Computed values

tetragonal TiPbO3 (P4mm), +1.5% uniaxial strain along [110] by DFT-r2SCAN (remark: doubtful: two programs disagree under PBEsol) → c 4.219 Å, average transverse strain -1.329 % [lab value: unstrained TiPbO3 (tetragonal perovskite, P4mm): a = 3.899, c = 4.153 Å]
lead niobium oxide Pb2NbO4 (I4/mmm) by DFT-r2SCAN (remark: doubtful: two programs disagree under PBEsol) → c 13.18 Å
ordered Si0.5Ge0.5 (P63mc), +1% biaxial strain in the (10-10) plane by DFT-HSE06 → c 12.99 Å, volumetric mass density 3.853 g/cm^3, average nearest-neighbour interatomic distance 2.405 Å, smallest first-neighbour distance of germanium 2.405 Å, longest Ge bond length in the first coordination shell 2.439 Å, out-of-plane strain ε_⊥ for the (10-10) orientation -0.422 %
PtAu4 intermetallic (I4/m), +1.5% biaxial strain in the (100) plane by DFT-r2SCAN → c 4.168 Å, volumetric mass density 19.08 g/cm^3, average nearest-neighbour interatomic distance 2.844 Å, smallest first-neighbour distance of platinum 2.850 Å, longest Pt bond length in the first coordination shell 2.932 Å, out-of-plane strain ε_⊥ for the (100) orientation -2.389 %
SrAu2Zn (R-3m) by DFT-r2SCAN (remark: doubtful: two programs disagree under PBEsol) → c 15.84 Å
barium copper oxide Ba2CuO3 (Immm) by DFT-r2SCAN (remark: doubtful: two programs disagree under PBEsol) → c 13.07 Å
alpha-Ti (P63/mmc), +0.5% biaxial strain in the (10-10) plane by DFT-PBEsol → c 4.609 Å, volumetric mass density 4.728 g/cm^3, average nearest-neighbour interatomic distance 2.847 Å, smallest first-neighbour distance of titanium 2.847 Å, longest Ti bond length in the first coordination shell 2.917 Å, out-of-plane strain ε_⊥ for the (10-10) orientation -0.483 % [lab value: unstrained Ti (A3 (hcp), P63/mmc): a = 2.95, c = 4.688 Å; unstrained Ti (α, hexagonal, P63/mmc): density = 4.5 g/cm³]
BaMgGe (Pnma) by DFT-r2SCAN (remark: doubtful) → c 8.696 Å
cerium titanium aluminum oxide Ce2TiAlO6 (R-3) by DFT-PBEsol (remark: doubtful) → c 13.00 Å
BaSrMg4Ag6 intermetallic (P6/mmm), +4.5% biaxial strain in the (10-10) plane by DFT-r2SCAN → c 9.282 Å, volumetric mass density 5.423 g/cm^3, average nearest-neighbour interatomic distance 2.965 Å, smallest first-neighbour distance of magnesium 2.832 Å, longest Mg bond length in the first coordination shell 2.964 Å, out-of-plane strain ε_⊥ for the (10-10) orientation -3.049 %
D022 TaPd3 (I4/mmm), +2.4% uniaxial strain along [100] by DFT-r2SCAN → c 7.969 Å, volumetric mass density 13.60 g/cm^3, average nearest-neighbour interatomic distance 2.761 Å, smallest first-neighbour distance of tantalum 2.758 Å, longest Ta bond length in the first coordination shell 2.829 Å, average transverse strain -0.883 % [lab value: unstrained TaPd3 (I4/mmm): a = 3.88, c = 7.978 Å (diffraction)]
MAX-phase GaNb2C, +1.6% biaxial strain in the (10-10) plane by DFT-r2SCAN → c 13.77 Å, volumetric mass density 7.539 g/cm^3, average nearest-neighbour interatomic distance 2.348 Å, smallest first-neighbour distance of niobium 2.178 Å, longest Nb bond length in the first coordination shell 2.202 Å, out-of-plane strain ε_⊥ for the (10-10) orientation -1.182 % [lab value: unstrained GaNb2C (P63/mmc): a = 3.13, c = 13.56 Å, density = 7.73 g/cm³ (theoretical density from lattice parameters)]
LaAuCuGa intermetallic (R3m) by DFT-r2SCAN (remark: doubtful: two programs disagree under PBEsol) → c 15.17 Å
HgMgC4N4S4 (I-4) by DFT-r2SCAN (remark: doubtful: two programs disagree under PBEsol) → c 4.430 Å
ZrKCs2OH5 (I4mm), +1% uniaxial strain along [100] by DFT-r2SCAN → c 9.540 Å, volumetric mass density 3.329 g/cm^3, average nearest-neighbour interatomic distance 2.319 Å, smallest first-neighbour distance of cesium 3.237 Å, longest Cs bond length in the first coordination shell 3.475 Å, average transverse strain -0.235 %
rubidium oxide Rb2O (P63/mmc) by DFT-PBEsol (remark: doubtful) → c 14.49 Å
h-BN (P63/mmc), -0.5% uniaxial strain along [11-20] by r2SCAN+rVV10 → c 6.462 Å, volumetric mass density 2.361 g/cm^3, average nearest-neighbour interatomic distance 1.441 Å, smallest first-neighbour distance of nitrogen 1.441 Å, longest N bond length in the first coordination shell 1.445 Å, average transverse strain 0.059 % [lab value: unstrained BN (hexagonal, P63/mmc): density = 2.2 g/cm³; unstrained BN (hexagonal, graphite-like (B12), P63/mmc): a = 2.51, c = 6.69 Å]
magnesium telluride MgTe (R-3m), -3% uniaxial strain along [11-20] by r2SCAN+D3(BJ) → c 21.38 Å, volumetric mass density 3.889 g/cm^3, average nearest-neighbour interatomic distance 2.765 Å, smallest first-neighbour distance of magnesium 2.765 Å, longest Mg bond length in the first coordination shell 2.884 Å, average transverse strain 0.972 % [lab value: unstrained MgTe (wurtzite, P63mc): density = 3.85 g/cm³]
RbMg4P2As (P4/mmm), +3.6% uniaxial strain along [100] by DFT-HSE06 → c 10.39 Å, volumetric mass density 2.565 g/cm^3, average nearest-neighbour interatomic distance 2.735 Å, smallest first-neighbour distance of arsenic 2.769 Å, longest As bond length in the first coordination shell 2.812 Å, average transverse strain -0.478 %
CaCuF6 (R-3), +0.8% biaxial strain in the (0001) plane by DFT-r2SCAN → c 14.12 Å, volumetric mass density 3.467 g/cm^3, average nearest-neighbour interatomic distance 1.876 Å, smallest first-neighbour distance of copper 1.818 Å, longest Cu bond length in the first coordination shell 1.818 Å, out-of-plane strain ε_⊥ for the (0001) orientation -0.540 %
reidite-type HfSiO4, +2.4% biaxial strain in the (110) plane by DFT-r2SCAN → c 10.71 Å, volumetric mass density 7.471 g/cm^3, average nearest-neighbour interatomic distance 1.732 Å, smallest first-neighbour distance of silicon 1.652 Å, longest Si bond length in the first coordination shell 1.666 Å, out-of-plane strain ε_⊥ for the (110) orientation -1.557 % [lab value: unstrained HfSiO4 (scheelite type, I41/a): a = 4.719, c = 10.433 Å, density = 7.76 g/cm³]
rubidium lanthanum indium chloride RbLaIn2Cl6 (R3), -0.8% biaxial strain in the (10-10) plane by DFT-r2SCAN → c 19.02 Å, volumetric mass density 3.098 g/cm^3, average nearest-neighbour interatomic distance 2.898 Å, smallest first-neighbour distance of lanthanum 2.779 Å, longest La bond length in the first coordination shell 2.831 Å, out-of-plane strain ε_⊥ for the (10-10) orientation 1.024 %
Cd4SSe2Te (R3m), +1% biaxial strain in the (10-10) plane by DFT-r2SCAN → c 43.27 Å, volumetric mass density 5.359 g/cm^3, average nearest-neighbour interatomic distance 2.646 Å, smallest first-neighbour distance of cadmium 2.547 Å, longest Cd bond length in the first coordination shell 2.841 Å, out-of-plane strain ε_⊥ for the (10-10) orientation -1.060 %
ordered AlP0.2As0.8 (R3m) by DFT-r2SCAN (remark: doubtful: two programs disagree under PBEsol) → c 48.82 Å